First-principles data

MgAgCl3 (space group P-31m), +1.2% biaxial strain in the (11-20) plane | GGA-PBEsol | energy relative to the unstrained cell 0.757 meV/atom | mean in-plane stress, positive in tension 0.436 GPa
akimotoite (MgSiO3) (space group R-3), +3% uniaxial strain along [0001] | GGA-PBEsol (remark: without LO-TO splitting) | top optical phonon 755 cm⁻¹ [experiment: unstrained MgSiO3 (R-3): highest zone-centre phonon = 802 cm⁻¹ (powder, 293 K, Raman spectroscopy)]
Au2Sn (space group I4/mmm) | HSE | density of states within about 0.2 eV of the Fermi level 0.241 states/eV per atom | mean Fermi velocity 13.17 10⁵ m/s
orthorhombic Hf₃AlN₂ (space group Immm) | vdW-DF3-opt2 (remark: doubtful: it includes the strain energy of another functional's geometry) | energy of formation -1.00 eV per atom
orthorhombic SnSiO₄ (space group C222₁) | GGA-PBEsol | static permittivity 5.5
marcasite-type OsP2 (space group Pnnm) | r²SCAN | volume 14.8 Å³ per atom [experiment: volume = 14.64 Å³/atom (diffraction)]
triclinic stannic oxide (SnO₂) (space group P1) | DSH | theoretical smallest direct gap 6.693 eV [experiment: SnO2 (rutile, P42/mnm): band gap = 3.6 eV (direct, low temperature)]
hexagonal-diamond Ge (space group P63/mmc), +2% uniaxial strain along [1-100] | GGA-PBEsol | volume 23.3 Å³ per atom [experiment: unstrained Ge (Fd-3m): volume = 22.64 Å³/atom (298 K, diffraction)]
monoclinic Ag₂CdSnTe₃Se (space group Cm) | r²SCAN (remark: without LO-TO splitting) | top optical phonon 204 cm⁻¹
cubic AgCuAl₆ (space group Fm-3m) | r²SCAN | lattice constant a 7.930 Å | density 4.439 g/cm³ | mean distance to the nearest neighbour 2.804 Å
tetragonal SrRhSn (space group P4/nmm) | HISS | density of states within about 0.4 eV of the Fermi level 0.477 states/eV per atom
tetragonal FePtP (space group P4/nmm) | r²SCAN | energy of formation -0.27 eV per atom
tetragonal B₂CTe (space group I-42d) | DFT-LDA | shear modulus (Hill average) 152.2 GPa | Young's modulus (Hill average) 357.5 GPa | elastic constant C11 360.4 GPa | elastic constant C12 66.02 GPa | elastic constant C13 115.3 GPa | elastic constant C33 333.2 GPa
ScPdGa (space group P-6m2) | r²SCAN | theoretical band gap 0.00 eV
RbLi2YCl6 (space group R-3), +5.4% shear strain between [0001] and [1-100] | PET-OMAD-S (machine-learned potential) | lowest optical phonon at the zone centre (negative if imaginary) -48.36 cm⁻¹
wolframite InTaO4 (space group P2/c) | AM05 | volume 12.2 Å³ per atom [experiment: volume = 11.98 Å³/atom (diffraction)]
monoclinic Ga₃AlPN₃ (space group Pm) | optB88-vdW | density of states within about 0.4 eV of the Fermi level 0.040 states/eV per atom
orthorhombic YAuOS (space group Cmme) | RS-DDH | theoretical smallest direct gap 1.189 eV
tetragonal MgZrZn (space group P4/nmm), under biaxial strain of +2.4% in the (001) plane | HSE (remark: doubtful) | energy relative to the unstrained cell 4.472 meV/atom
MgScNS (space group P4/mmm) | LAK | volume 14.6 Å³ per atom
Ir4RhAl5 (space group P4/m) | SG4 | theoretical band gap 0.00 eV
rhombohedral Al₆GaN₃As₄ (space group R3m) | rVV10 | energy of formation -0.44 eV per atom
orthorhombic CdHg₃SeTe₃ (space group Amm2) | Stillinger-Weber (force field) | lowest optical phonon at the zone centre (negative if imaginary) 41.19 cm⁻¹
hexagonal Hf₂TiMnAl₃ (space group P6mm) | HSE (remark: doubtful) | density of states within about 0.4 eV of the Fermi level 0.342 states/eV per atom | spin polarisation near the Fermi level 40.61 % | largest spin moment on one atom 3.861 μB
rhombohedral MgPb₃SeTe₃ (space group R3m) | GGA-PBEsol | mean electron mass 0.38 electron masses
tetragonal CdAgPt₂In₂ (space group P-4m2) | BEEF-vdW | energy of formation -0.25 eV per atom
tetragonal In₂Al₃P₅ (space group I-4m2) | GGA-PBEsol | elastic constant C13 61.05 GPa | elastic constant C33 111.0 GPa | elastic constant C44 51.04 GPa | Poisson's ratio (Hill average) 0.285 | Vickers hardness (empirical estimate) 5.940 GPa | longitudinal speed of sound in a polycrystal 6.149 km/s
rhombohedral YAgSSe (space group R-3m) | GGA-PBEsol | lowest optical phonon at the zone centre (negative if imaginary) 50.73 cm⁻¹ | mean electronic relative permittivity 8.944 | long-wavelength refractive index (mean over directions) 2.991 | birefringence (extraordinary less ordinary index) 0.017
rhombohedral Rh₃In₄ (space group R-3m) | OFR2 | density of states within about 0.2 eV of the Fermi level 0.509 states/eV per atom
fluorite-type cobalt disilicide (space group Fm-3m), uniaxial strain ε = -1% along [111] | GGA-PBEsol | volume 12.4 Å³ per atom [experiment: unstrained CoSi2 (Fm-3m): volume = 12.87 Å³/atom (diffraction)]
tetragonal YTi₂TaO₈ (space group I-4m2) | GGA-PBEsol | mean electron mass 1.04 electron masses
rhombohedral Al₇As₂Sb₅ (space group R3m), uniaxial strain ε = -2% along [11-20] | GGA-PBEsol | volume 27.0 Å³ per atom